DFT results

When IrLiSnTi (F-43m) is calculated with r²SCAN+rVV10, the shear modulus is 77 GPa and the Young's modulus is 198 GPa. When tetragonal platinum(II) sulfide is calculated with r²SCAN+rVV10, the shear modulus is 34 GPa and the Young's modulus is 95 GPa. When GeHf₃N (Cmcm) is calculated with r²SCAN, the shear modulus is 102 GPa and the Young's modulus is 259 GPa. When CGeMoTi₂ (Cmcm) is calculated with PBEsol, the shear modulus is 100 GPa and the Young's modulus is 256 GPa. We ran r²SCAN on HfZr3O8 (P1) and found that its shear modulus is 109 GPa and its Young's modulus is 280 GPa. When La₂MgO₄ (Pbam) is calculated with r²SCAN, the shear modulus is 49 GPa and the Young's modulus is 129 GPa. We ran r²SCAN on O₁₁Sr₄Ti₄ (P4/mmm) and found that its shear modulus is 106 GPa and its Young's modulus is 264 GPa. When KMg2BiSe (P2/m) is calculated with r²SCAN+rVV10, the shear modulus is 18 GPa and the Young's modulus is 44 GPa. When CdP (Pbca) is calculated with r²SCAN+rVV10, the shear modulus is 33 GPa and the Young's modulus is 86 GPa. When Ag₂AsBiNi₂O₁₂V₂ (I4₁/acd) is calculated with r²SCAN+U, the shear modulus is 44 GPa and the Young's modulus is 117 GPa. We ran r²SCAN on Li5GeP3 (Imm2) and found that its shear modulus is 37 GPa and its Young's modulus is 86 GPa. When barium orthotellurate (Cc) is calculated with r²SCAN, the shear modulus is 38 GPa and the Young's modulus is 100 GPa. We ran r²SCAN+rVV10 on Ge₂K₂O₃ (R-3m) and found that its shear modulus is 33 GPa and its Young's modulus is 79 GPa. When calcium copper titanate (Im-3) is calculated with r²SCAN+U, the shear modulus is 124 GPa and the Young's modulus is 314 GPa. Experimentally, it has a Young's modulus of 256 GPa (powder, instrumented indentation). We ran r²SCAN on Mg₃N₃OW (Pm-3m) and found that its shear modulus is 186 GPa and its Young's modulus is 444 GPa. When Mn₄O₁₅Sr₇ (P2₁/c) is calculated with r²SCAN+U, the shear modulus is 67 GPa and the Young's modulus is 168 GPa. We ran r²SCAN on InOs₄Sc₃ (Im-3m) and found that its shear modulus is 78 GPa and its Young's modulus is 205 GPa. We ran r²SCAN on AlO₃Tl (P6₃/mmc) and found that its shear modulus is 72 GPa and its Young's modulus is 190 GPa. We ran r²SCAN+U on O3-nickel dioxide and found that its shear modulus is 44 GPa and its Young's modulus is 108 GPa. We ran r²SCAN on ErNaO₂ (C2/c) and found that its shear modulus is 71.1 GPa and its Young's modulus is 175 GPa. When aluminum tantalate (Cmmm) is calculated with r²SCAN, the shear modulus is 134 GPa and the Young's modulus is 338 GPa. When Nb₂RuS₆ (Cm) is calculated with r²SCAN, the shear modulus is 23 GPa and the Young's modulus is 58 GPa. When Y2S3 (Pnma) is calculated with r²SCAN+rVV10, the shear modulus is 43 GPa and the Young's modulus is 110 GPa. We ran r²SCAN+rVV10 on In₂KTe₄Tl (I422) and found that its shear modulus is 16 GPa and its Young's modulus is 39 GPa.